DFT results

[AM05] tetragonal RhGa3 [P42/mnm]: formation energy per atom = -0.4 eV atom⁻¹ [experimental value: formation enthalpy -179 kJ/mol (by direct synthesis calorimetry)]
[vdW-DF3-opt2] tetragonal LaCuOTe [P4/nmm]: formation energy per atom = -2.0 eV atom⁻¹
[optB86b-vdW] tetragonal RbH2PO4 [I-42d]: formation energy per atom = -1.9 eV atom⁻¹ [experimental value: formation enthalpy -2.0248 eV/atom (298 K)]
[hybrid DFT (HSE06)] cubic Y3Sc2Al3O12 [Ia-3d]: formation energy per atom = -3.6 eV atom⁻¹
[r2SCAN+rVV10] alpha-V2O5 [Pmmn]: formation energy per atom = -2.5 eV atom⁻¹ [experimental value: formation enthalpy -373 kcal/mol (298 K)]
[vdW-DF-cx] cubic Na2MoO4: formation energy per atom = -2.1 eV atom⁻¹ [experimental value: formation enthalpy -1468.1 kJ/mol, or -2.1737 eV/atom (298 K)]
[SCAN] TiN: formation energy per atom = -2.0 eV atom⁻¹ [experimental value: formation enthalpy -336 kJ/mol (NaCl type, 298 K)]
[BEEF-vdW] defect chalcopyrite ZnGa2S4 [I-4]: formation energy per atom = -0.8 eV atom⁻¹
[B3LYP] monoclinic KClO3 [P21/m]: formation energy per atom = -0.7 eV atom⁻¹ [experimental value: formation enthalpy -397.7 kJ/mol (298.15 K, National Bureau of Standards evaluation of thermochemical measurements)]
[DFT (PBE)] rock-salt SrTe: formation energy per atom = -1.7 eV atom⁻¹
[vdW-DF-cx] monoclinic AuSe [C2/m]: formation energy per atom = 0.0 eV atom⁻¹ [experimental value: formation enthalpy -8.361 kJ/mol (powder, 298.15 K, EMF of solid-state galvanic cells)]
[r2SCAN+D4] Eu2ZnGe2OS6 [P-421m]: formation energy per atom = -1.4 eV atom⁻¹
[B3LYP] tremolite Ca2Mg5Si8O22(OH)2: formation energy per atom = -3.0 eV atom⁻¹ [experimental value: formation enthalpy -3.1143 eV/atom (tremolite, 298.15 K)]
[BEEF-vdW, with its ensemble's spread] calcite-type MnCO3: formation energy per atom = -1.5 eV atom⁻¹ [experimental value: formation enthalpy -895 kJ/mol (MgCO3 type, 298 K)]
[DFT (PBE)] B33 ZrNi: formation energy per atom = -0.5 eV atom⁻¹ [experimental value: formation enthalpy -101 kJ/mol (give or take 0.016, by direct synthesis calorimetry)]
[vdW-DF2] antifluorite Mg2Ge [Fm-3m]: formation energy per atom = -0.3 eV atom⁻¹ [experimental value: formation enthalpy -115 kJ/mol (CaF2 type (C1), 298 K)]
[HSEsol] LiN3 [C2/m]: formation energy per atom = -0.1 eV atom⁻¹ [experimental value: formation enthalpy 10.8 kJ/mol (298 K)]
[PET-OMat (a learned potential that was trained on PBE), at its own relaxed structure and not DFT's] AlB2-type UB2: formation energy per atom = -0.6 eV atom⁻¹ [experimental value: formation enthalpy -39.3 kcal/mol, or -0.568 eV/atom (298 K)]
[revTPSS] orthorhombic Cs2ZnGe3Se8 [P212121]: formation energy per atom = -0.7 eV atom⁻¹
[RPBE] NaCl-type HfC: formation energy per atom = -0.9 eV atom⁻¹ [experimental value: formation enthalpy -225.9 kJ/mol (cubic, 298 K)]
[DFT (PBEsol)] C40 TaSi2 [P6422]: formation energy per atom = -0.6 eV atom⁻¹ [experimental value: formation enthalpy -28.5 kcal/mol (hexagonal, 298 K)]
[vdW-DF3-opt2] TbN [Fm-3m]: formation energy per atom = -1.9 eV atom⁻¹ [experimental value: formation enthalpy -1.8 eV/atom (powder, 298 K, oxide melt solution calorimetry)]
[DFT (LDA)] HoPt2 [Fd-3m]: formation energy per atom = -1.1 eV atom⁻¹
[revPBE] monoclinic CsCdInTe3 [C2/c]: formation energy per atom = -0.7 eV atom⁻¹
[rVV10] C15 YIr2: formation energy per atom = -0.8 eV atom⁻¹ [experimental value: formation enthalpy -178 kJ/mol, or -0.616 eV per atom (give or take 0.029, by direct-synthesis calorimetry)]
[r2SCAN0] trigonal CaI2 [P-3m1]: formation energy per atom = -2.0 eV atom⁻¹ [experimental value: formation enthalpy -533.5 kJ/mol (single crystal, 298 K)]
[optB88-vdW] B2 TiCo: formation energy per atom = -0.4 eV atom⁻¹ [experimental value: formation enthalpy -82.6 kJ/mol (298 K, direct synthesis calorimetry)]
[r2SCAN0] CrF2 [P21/c]: formation energy per atom = -3.1 eV atom⁻¹ [experimental value: formation enthalpy -778.2 kJ/mol (298 K)]
[AM05] A15 V3Si: formation energy per atom = -0.5 eV atom⁻¹ [experimental value: formation enthalpy -150.7 kJ/mol, or -0.3905 eV/atom (cubic)]
[vdW-DF-cx] awaruite (FeNi3): formation energy per atom = -0.1 eV atom⁻¹
[r2SCAN+rVV10] farringtonite Mg3(PO4)2 [P21/c]: formation energy per atom = -2.9 eV atom⁻¹ [experimental value: formation enthalpy -3.0141 eV/atom (farringtonite, 298 K)]
[PBE0] hexagonal Sc5Ga3 [P63/mcm]: formation energy per atom = -0.6 eV atom⁻¹ [experimental value: formation enthalpy -475 kJ/mol (give or take 0.021, by high-temperature direct synthesis calorimetry)]